{"formula": "Tl2PbTe2", "sg": "R-3m", "xc": "HSE", "theoretical electronic band gap [eV]": 0.77}
{"formula": "ScNi4Zn3", "sg": "P4/mmm", "xc": "GGA-PBE", "theoretical electronic band gap [eV]": 0.00}
{"formula": "Sc2RuB6", "sg": "Cmmm, no. 65", "xc": "GGA-PBE", "theoretical electronic band gap [eV]": 0.00}
{"formula": "Cs2NaAcI6", "sg": "P2_1/c, no. 14", "xc": "HSE", "theoretical electronic band gap [eV]": 4.95}
{"formula": "Rb3K7S5", "sg": "C2, no. 5", "xc": "HSE", "theoretical electronic band gap [eV]": 3.13}
{"formula": "Tl4I3Br", "sg": "Im-3m, no. 229", "xc": "HSE", "theoretical electronic band gap [eV]": 2.24}
{"formula": "Hf4Ta2O13", "sg": "Ima2, no. 46", "case": "start: r²SCAN", "xc": "GW (G₀W₀@r2SCAN)", "theoretical electronic band gap [eV]": 4.62}
{"formula": "Hg2As3Br", "sg": "C2/c, no. 15", "xc": "HSE", "theoretical electronic band gap [eV]": 1.47}
{"formula": "chromium(III) arsenate (CrAsO4)", "sg": "P-42_1m, no. 113", "xc": "r2SCAN+U", "theoretical electronic band gap [eV]": 1.68}
{"formula": "Fe6BeAs", "sg": "Fm-3m, no. 225", "xc": "r²SCAN", "theoretical electronic band gap [eV]": 0.00}
{"formula": "Ruddlesden-Popper strontium orthotitanate", "sg": "I4/mmm, no. 139", "measured": "band gap = 3.33 eV (Ruddlesden-Popper n=1 layered perovskite, tetragonal, powder, UV-Vis diffuse reflectance)", "xc": "DD-r2SCANH with spin-orbit coupling", "theoretical electronic band gap [eV]": 4.31}
{"formula": "GdRhBi", "sg": "P6_3mc, no. 186", "xc": "r²SCAN", "theoretical electronic band gap [eV]": 0.00}
{"formula": "PdPt2S6", "sg": "P-31m, no. 162", "xc": "HSE06+D3", "theoretical electronic band gap [eV]": 0.00}
{"formula": "Ti3Pd3GeP2", "sg": "P-62m, no. 189", "xc": "r²SCAN", "theoretical electronic band gap [eV]": 0.00}
{"formula": "AlSiCN", "sg": "P3m1, no. 156", "xc": "HSE", "theoretical electronic band gap [eV]": 1.49}
{"formula": "RbKTe2", "sg": "P-62m, no. 189", "xc": "HSE", "theoretical electronic band gap [eV]": 1.15}